Calculated properties

At the DFT-PBEsol level, Na (space group P63/mmc) shows an average volume per atom of 36 Å³ per atom. Measurements on it find a volume of 37.81 Å³/atom (5 K, diffraction).
At the DFT-PBEsol level, In2GaAlSb4 (space group P-4m2) shows an average volume per atom of 32 Å³ per atom.
At the DFT-PBE level, orthorhombic AlSc₂N₃ (space group #71) (at 6 GPa) shows an average volume per atom of 10 Å³ per atom.
At the DFT-PBEsol level, orthorhombic GeSc₂Se₂Te₂ (space group #44) shows an average volume per atom of 25 Å³ per atom.
According to DFT-PBEsol, monoclinic ordered Si₁.₅Ge₀.₅C (space group #8) (-0.8% biaxial strain parallel to (001)) has an average volume per atom of 13 Å³ per atom.
According to DFT-PBEsol, rhombohedral Pb₂HfNbO₆ (space group #160) has an average volume per atom of 14 Å³ per atom.
According to DFT-PBEsol, Sn3Se2Te (space group I4/mmm) has an average volume per atom of 28 Å³ per atom.
At the SevenNet-l3i5 (machine-learned potential) level, monoclinic Sc₅Al₂N₇ (space group #12) shows an average volume per atom of 11 Å³ per atom.
At the r2SCAN+rVV10 level, orthorhombic vanadium oxymonochloride (space group #59) (+0.75% biaxial strain parallel to (001)) shows an average volume per atom of 16 Å³ per atom. As measured, unstrained VOCl (Pmmn) has a volume of 16.44 Å³/atom (diffraction).
At the rigid-ion Morse (force field) level, tetragonal germanium(IV) oxide shows an average volume per atom of 9 Å³ per atom. In experiments on it, the volume is 9.20 Å³/atom (diffraction).
At the DFT-PBE level, cubic manganese gallium nitride (space group #221) (ferromagnetic) shows an average volume per atom of 11 Å³ per atom. As measured, Mn3GaN (Pm-3m) has a volume of 11.85 Å³/atom (diffraction).
According to PET-MAD-S 1.6 (machine-learned potential), ScTaSbP (space group P-6m2) (+1.2% uniaxial strain along [0001]) has an average volume per atom of 20 Å³ per atom.
At the DFT-PBEsol level, orthorhombic SrHgO₂ (space group #62) shows an average volume per atom of 16 Å³ per atom. When SrHgO2 (P3221) is measured, the volume is 20.14 Å³/atom (diffraction).
According to DFT-PBEsol, monoclinic ZrTi₂CrC₄ (space group #12) (+1% biaxial strain parallel to (001)) has an average volume per atom of 10 Å³ per atom.
According to PBE+U, cubic NaCrSiO₄ (space group #198) has an average volume per atom of 16 Å³ per atom.
At the PET-OMAD-S (machine-learned potential) level, TaNb2N3 (space group Cm) (-1.6% biaxial strain in the (001) plane) shows an average volume per atom of 10 Å³ per atom.